With SevenNet-0+D3(BJ) (machine-learned potential), we obtain for hafnium platinum oxide (HfPtO4) [Cmmm] (optimized from a Cmmm geometry) a bulk elastic modulus of 214 GPa. With MACE-MPA-0 (machine-learned potential), we obtain for hafnium chromium silicide (Hf2CrSi6) [C222] a bulk elastic modulus of 163 GPa. Calculations on CoCu2Al2 [I4/mmm] with EAM (force field) yield a bulk elastic modulus of 94 GPa. Calculations on strontium nickel oxide (Sr2Ni3O5) [Immm] with MACE-MPA-0 (machine-learned potential) yield a bulk elastic modulus of 93 GPa. With r2SCAN, we obtain for barium strontium oxide (BaSrO2) [P4/mmm] a bulk elastic modulus of 83 GPa. Calculations on Cr2LiIO6 [R3] with PET-OMat-S (machine-learned potential) yield a bulk elastic modulus of 110 GPa. With MACE-MPA-0 (machine-learned potential), we obtain for ZrCaPI [R3m] a bulk elastic modulus of 43 GPa. Calculations on hafnium zirconium platinum antimonide (Hf3Zr3PtSb2) [P-62m] with PET-MAD-S 1.6 (machine-learned potential) yield a bulk elastic modulus of 114 GPa. With r2SCAN, we obtain for B3AlP3As [Pmm2] a bulk elastic modulus of 135 GPa. Calculations on CdAg2GeSSe3 [Cm] with PET-OMAD-S+D3(BJ) (machine-learned potential) yield a bulk elastic modulus of 57 GPa. With EAM (force field), we obtain for CoPdNi6 intermetallic [P-6m2] a bulk elastic modulus of 162 GPa. With PET-OMAD-S (machine-learned potential), we obtain for rubidium lanthanum selenide (RbLaSe2) [R-3m] (lattice parameters set to RbLaS2 values) a bulk elastic modulus of 52 GPa. With PET-OMat-S (machine-learned potential), we obtain for dysprosium iron boride (DyFe3B2) [P6/mmm] a bulk elastic modulus of 179 GPa. With PBEsol, we obtain for Cs2NaZnF6 [Fm-3m] a bulk elastic modulus of 40 GPa. With PBEsol, we obtain for radium bismuth oxide (RaBi2O6) [P-31m] a bulk elastic modulus of 73 GPa. With GAM, we obtain for potassium iridium sulfide (KIrS2) [P-3m1] a bulk elastic modulus of 68 GPa. Calculations on potassium cadmium chloride (K2CdCl4) [C2/m] with PBEsol yield a bulk elastic modulus of 17 GPa. With SevenNet-l3i5 (machine-learned potential), we obtain for Ta2Ca3O3Se4 [P63] (lattice parameters set to Ca3Ta2O3S4 values) a bulk elastic modulus of 74 GPa. Calculations on thallium nickel gallium fluoride (TlNiGaF6) [P312] with CHGNet 0.3.0 (machine-learned potential) yield a bulk elastic modulus of 34 GPa. Calculations on strontium lead arsenide (SrPb2As2) [P-3m1] with r2SCAN yield a bulk elastic modulus of 39 GPa. With SevenNet-0 (machine-learned potential), we obtain for Na2TeO4 [I4/mmm] a bulk elastic modulus of 81 GPa. With r²SCAN+D3(BJ), we obtain for C6F4BrNO [P21] a bulk elastic modulus of 9 GPa. Calculations on Sr2PI [R-3m] with PBEsol yield a bulk elastic modulus of 32 GPa. With HSE06, we obtain for cubic perovskite NiTlF3 [Pm-3m] (remark: not the ground state) a bulk elastic modulus of 81 GPa. With r2SCAN, we obtain for PdSiS [Pca21] a bulk elastic modulus of 126 GPa. Calculations on AlInS2Se [Cmc21] with MACE-MPA-0+D3(BJ) (machine-learned potential) yield a bulk elastic modulus of 39 GPa. Calculations on strontium cadmium sulfide (Sr4CdS5) [I4/mmm] with PET-OMat-S (machine-learned potential) yield a bulk elastic modulus of 50 GPa. Calculations on Al2Cu [I4/mmm] with PBEsol yield a bulk elastic modulus of 105 GPa. As measured, Al2Cu (I4/mcm) has a bulk modulus of 113.4 GPa (4.2 K, ultrasonic pulse-echo). Calculations on AlPO2Se2 [P1] with r2SCAN yield a bulk elastic modulus of 26 GPa. Calculations on indium aluminum antimonide (In7AlSb8) [Amm2] with PET-OMat-S (machine-learned potential) yield a bulk elastic modulus of 42 GPa. With PBEsol, we obtain for Al3InP3As [P3m1] a bulk elastic modulus of 77 GPa. With PBEsol, we obtain for KAgH3 [I4/mmm] a bulk elastic modulus of 19 GPa.